BeMgZn$_{2}$S$_{4}$ (space group P$\bar{4}$2m, no. 111) was studied in DD-r2SCANH, where its theoretical band gap equals 4.9 eV. BiSbAlS$_{4}$Cl (space group Cm, no. 8) (lattice fixed to that of BiSbAlS$_{4}$Br) was studied in HSE06+D3(BJ), where its theoretical band gap equals 2.3 eV. Within WC, AgLiCdO2 (space group P3m1) is found to have a theoretical band gap of 0.0 eV. Within DD-r2SCANH, ordered Mg$_{0.75}$Hg$_{0.25}$S (space group P$\bar{4}$3m, no. 215) (-2.25% [001] uniaxial strain) is found to have a theoretical band gap of 3.5 eV. ordered In$_{0.8}$Al$_{0.2}$Sb (space group I$\bar{4}$m2, no. 119) was studied in HISS, where its theoretical band gap equals 1.1 eV. In the lab, InP (F-43m) shows a band gap of 1.3 eV (p-type). ZB InP (-2.25% biaxial strain in (110), no Poisson relaxation) was studied in CAM-B3LYP, where its theoretical band gap equals 4.0 eV. Within HSE06, PtZnGa (space group P$\bar{6}$2m, no. 189) is found to have a theoretical band gap of 0.0 eV. Hf$_{2}$ZrTiS$_{4}$Se$_{4}$ (space group P1, no. 1) was studied in HSE06+D3(BJ), where its theoretical band gap equals 0.7 eV. In experiments on unstrained MgSiAs2 (I-42d), the band gap is 1.83 eV. Within DD-RSH-CAM, chalcopyrite MgSiAs$_{2}$ (space group I$\bar{4}$2d, no. 122) ([001]–[100] shear strain: +3.6%) is found to have a theoretical band gap of 1.8 eV. Within r2SCAN, ZrAu (space group P4/mmm, no. 123) is found to have a theoretical band gap of 0.0 eV. AgCuPS$_{4}$ (space group I$\bar{4}$, no. 82) was studied in r2SCAN, where its theoretical band gap equals 0.0 eV. Au2TeS3 (space group Cc) was studied in r2SCAN, where its theoretical band gap equals 1.4 eV. Within PBEsol, CaAuF5 (space group P-1) is found to have a theoretical band gap of 2.5 eV. Within HSE06, RhIn$_{6}$ (space group P4/mmm, no. 123) is found to have a theoretical band gap of 0.0 eV. Within r2SCAN+SOC, Sr$_{4}$HfPbO$_{8}$ (space group P2/m, no. 10) ([001]–[010] shear strain: +6.75%) is found to have a theoretical band gap of 2.3 eV. Within evGW@r2SCAN, SrAl2S4 (space group I422) (on the lattice of BaAl2S4) is found to have a theoretical band gap of 5.6 eV. Within HSE06, NiAu$_{2}$In$_{4}$ (space group R$\bar{3}$m, no. 166) (lattice fixed to that of PdAu$_{2}$In$_{4}$) is found to have a theoretical band gap of 0.0 eV. Within HSE06, ordered PbS$_{0.25}$Se$_{0.75}$ (space group P4/mmm, no. 123) is found to have a theoretical band gap of 0.7 eV. Rb$_{2}$ThCl$_{4}$IBr (space group Cm, no. 8) was studied in DD-PBE0, where its theoretical band gap equals 7.1 eV. Au$_{4}$CuGa (space group Cmmm, no. 65) was studied in HSE06, where its theoretical band gap equals 0.0 eV. delafossite LaCuO$_{2}$ (space group R$\bar{3}$m, no. 166) was studied in N12, where its theoretical band gap equals 2.8 eV. Li$_{3}$MoO$_{3}$F$_{3}$ (space group R3, no. 146) (+2% biaxial strain in (0001), no Poisson relaxation) was studied in HSE06, where its theoretical band gap equals 5.6 eV. TaZn$_{6}$Al (space group P4/mmm, no. 123) was studied in HSE06, where its theoretical band gap equals 0.0 eV. Ti$_{2}$Se$_{3}$ (space group R$\bar{3}$c, no. 167) (+1% (0001) biaxial strain) was studied in HISS (remark: doubtful), where its theoretical band gap equals 1.5 eV. Cd$_{2}$Hg$_{2}$ZnSe$_{5}$ (space group Cm, no. 8) was studied in r2SCAN, where its theoretical band gap equals 0.4 eV. Within PBEsol+D3, Mg$_{2}$CuAlSe$_{4}$ (space group I$\bar{4}$2m, no. 121) is found to have a theoretical band gap of 1.4 eV. Within HSE06, TaAu$_{3}$ (space group P4/nmm, no. 129) is found to have a theoretical band gap of 0.0 eV. Pt2CoAl3 (space group P4/mmm) (+1.5% uniaxial strain along [110], other dimensions held) was studied in HSE06, where its theoretical band gap equals 0.0 eV. Within HSE06, InAl$_{2}$GaPSb$_{3}$ (space group Cm, no. 8) is found to have a theoretical band gap of 0.8 eV. VRu$_{2}$Ga (space group Fm$\bar{3}$m, no. 225) was studied in r2SCAN, where its theoretical band gap equals 0.0 eV. Within HSE06, ordered LaAl$_{0.5}$Ga$_{0.5}$ (space group Amm2, no. 38) is found to have a theoretical band gap of 0.0 eV. Within HSE06, Mg$_{6}$ZnO$_{7}$ (space group R$\bar{3}$m, no. 166) (at a pressure of 4 GPa) is found to have a theoretical band gap of 5.6 eV.